DFT results

| compound | space group | system | functional | remark | result | measured |
|---|---|---|---|---|---|---|
| ordered W0.5Mo0.5S1.5Se0.5 | P3m1 | -2.4% [0001] uniaxial strain | PBE+D3(BJ) | - | volume per atom 17.5 A^3/atom | - |
| As1 Y1 | Fm-3m | with the lattice vectors of YSb | PBE+SOC | - | DOS within ~0.2 eV of EF 0.087 states/eV per atom | - |
| Cu2 Se1 | Pn-3m | at 4.5 gigapascals | PBEsol+D3 | - | volume per atom 21.2 A^3/atom | Cu2 Se1 (F-43m) at ambient pressure: volume 16.60 Å³/atom (diffraction) |
| SnSi4C5 | I-4m2 | +1.5% biaxial strain in the (100) plane, other dimensions held | DFT-LDA | doubtful | harmonic average of the effective mass of holes over crystal directions 0.530 m₀ | - |
| ordered Sn0.5Si0.5O2 | Pc | +1% (001) biaxial strain | r2SCAN meta-GGA | - | lattice constant a 5.570 Å; b-axis length 8.093 Å; lattice constant c 4.238 Å; crystallographic density Dx 3.665 g/cc; mean nearest-neighbor separation 1.733 Å; d_min(Sn–first shell) 1.921 Å | - |
| Al2 La1 O6 Y1 | R32 | +1% equibiaxial strain in (0001), other strain components zero | DFT (PBE) | - | computed minimum direct energy gap 4.566 eV | - |
| Co1 Mn2 Ni1 | Fm-3m | at 6 gigapascals | PET-OMat-S (machine-learned potential) | - | volume per atom 11.7 A^3/atom | - |
| Hf1 O4 Sn1 | Cmmm | shear strain of +3% between the [010] and [001] directions | GW (G0W0 from LDA) | - | computed minimum direct energy gap 4.240 eV | - |
| ordered Sc0.375Al0.625N | Cm | with the lattice vectors of Ga3Al5N8 | DFT (PBEsol) | - | harmonic average of the effective mass of holes over crystal directions 3.323 m₀ | - |
| Cl6 Cs2 Ge1 | Fm-3m | -0.75% (001) biaxial strain | DFT (PBE) | without LO-TO splitting | highest phonon wavenumber at q = 0 (without LO–TO splitting) 284 1/cm | - |
| L12 TiPd3 | - | - | DFT-LDA | - | DOS within ~0.2 eV of EF 0.543 states/eV per atom; Fermi-surface average of vF 2.146 10⁵ m/s | - |
| ordered Mg0.4Cd0.2Zn0.4Te | Imm2 | -0.75% (010) biaxial strain | DFT (PBEsol) | - | volume per atom 31.0 A^3/atom | - |
| Mg1 N2 Si1 | R-3m | - | RPBE | - | average high-frequency dielectric constant 5.091 | - |
| ordered Hf0.75Zr0.25O2 | Pmm2 | - | r²SCAN+rVV10 | - | volume per atom 11.0 A^3/atom | - |
| Hf1 O6 Si1 Zr1 | P2 | - | DFT (PBEsol) | - | d_min(O–first shell) 1.630 Å; d_max from O to its first coordination shell 1.948 Å | - |
| Pt1 S4 Sn1 | P-3m1 | - | MACE-MPA-0+D3(BJ) (machine-learned potential) | - | C44 8.97 GPa; isotropic Poisson ratio (VRH) 0.298 | - |
| Sn2Si6C7Ge | P3m1 | +1.6% biaxial strain in the (0001) plane | DFT (PBE) | doubtful | energy difference ΔE with respect to the unstrained lattice 6.538 meV/atom | - |
| MgCdSn2O6 | R3 | -2% biaxial strain in the (0001) plane | DFT (PBEsol) | - | electron effective mass m* 0.24 m₀ | - |
| wurtzite GaAs | - | - | DFT (PBEsol) | - | computed minimum direct energy gap 0.385 eV | GaAs (F-43m): band gap 1.43 eV (bulk) |
| Be1 Se1 Te1 Zn1 | P3m1 | - | r²SCAN+D3(BJ) | - | electron effective mass m* 0.17 m₀ | - |
| rock-salt InTe | - | at 1 gigapascals | WC+SOC | - | DOS within ~0.2 eV of EF 0.484 states/eV per atom | - |
| ordered Hf0.25Zr0.25Ti0.5O2 | I-4 | +1.5% (001) biaxial strain | DFT (PBE) | - | lattice constant a 5.059 Å; lattice constant c 10.41 Å; crystallographic density Dx 6.150 g/cc; mean nearest-neighbor separation 1.921 Å; d_min(Hf–first shell) 2.172 Å; d_max from Hf to its first coordination shell 2.257 Å | - |
| Mg5 O6 Zn1 | C2/m | -0.75% (010) biaxial strain | DFT (PBE) | - | d_max from O to its first coordination shell 2.159 Å; strain along the (010) plane normal 0.371 % | - |
| ordered PbAl0.25Ga0.75SiH | P3m1 | - | MACE-MPA-0 (machine-learned potential) | doubtful: it relaxed to a cell whose proportions differ from the given one's by over 8% | bulk modulus B0 43 GPa | - |
| Mo1 N3 Ta2 | P-6m2 | - | r2SCAN meta-GGA | - | volume per atom 10.6 A^3/atom | - |
| ordered Sn0.5Ge0.5S | R-3m | - | DFT (PBEsol) | without LO-TO splitting | highest phonon wavenumber at q = 0 (without LO–TO splitting) 231 1/cm | - |
| Ga1 Sn1 Zr6 | P-6m2 | -3% equibiaxial strain in (0001), other strain components zero | DFT (PBE) | - | avg. in-plane stress (+ = tension) -8.492 GPa | - |
| Ir1 Se2 | P-3m1 | -1.2% (0001) biaxial strain | DFT-LDA | - | computed band gap 0.00 eV | unstrained Ir1 Se2 (Pnma): optical gap 1.0 eV (300 K, direct, approximate) |
| ordered Sb2S1.5Se1.5 | P2/m | - | revPBE+D3(BJ) | doubtful: the gap is so narrow that the bands may be crossed or inverted | computed band gap 0.12 eV | Sb2S1.5Se1.5 (alloy, Pnma): band gap 1.33 eV (nanostructure, optical absorption) |
| ordered Al0.6In0.4N | R-3m | - | r2SCAN meta-GGA | - | volume per atom 10.0 A^3/atom | - |
| Ba2 Mn1 O6 Sc2 | I4/mmm | - | rSCAN | - | magnetic moment per atom 0.38 Bohr magnetons per atom | - |
| ordered Ge0.9Si0.1 | R3m | +3% equibiaxial strain in (10-10), other strain components zero | Tersoff (force field) | - | energy difference ΔE with respect to the unstrained lattice 22.97 meV/atom; avg. in-plane stress (+ = tension) 5.132 GPa | - |